{"compound": "InSbSe3", "system": "atomically thin sheet", "method": "r2SCAN meta-GGA", "computed maximum gap around the Fermi energy [eV]": 0.992, "computed energy gap between occupied and unoccupied states [eV]": 0.992}
{"compound": "cobalt blue (CoAl2O4)", "system": "Ag_{Co}, substitution level 1/8", "method": "r2SCAN+rVV10", "remark": "doubtful: the moment doesn't fit the electron count, so bands are partly filled on this k-mesh", "computed maximum gap around the Fermi energy [eV]": 2.109, "computed energy gap between occupied and unoccupied states [eV]": 0.000, "experiment": "CoAl2O4 (Fd-3m): band gap 3.9 eV (powder, nanostructure, diffuse reflectance)"}
{"compound": "Sn3S2Se4", "space_group": "P3m1", "system": "Vac_{Sn} (q = 0) (site 3 of 3), 36-site supercell", "method": "HSE06 hybrid DFT", "computed maximum gap around the Fermi energy [eV]": 0.744, "computed energy gap between occupied and unoccupied states [eV]": 0.744}
{"compound": "alpha-MgH2", "space_group": "P42/mnm", "system": "Ga_{Mg}, substitution level 1/16", "method": "HSE06 hybrid DFT", "remark": "doubtful: the moment doesn't fit the electron count, so bands are partly filled on this k-mesh", "computed maximum gap around the Fermi energy [eV]": 3.355, "computed energy gap between occupied and unoccupied states [eV]": 0.000, "net magnetic moment of the simulation cell (spin only) [Bohr magnetons]": 0.500, "maximum local spin moment [Bohr magnetons]": 0.153}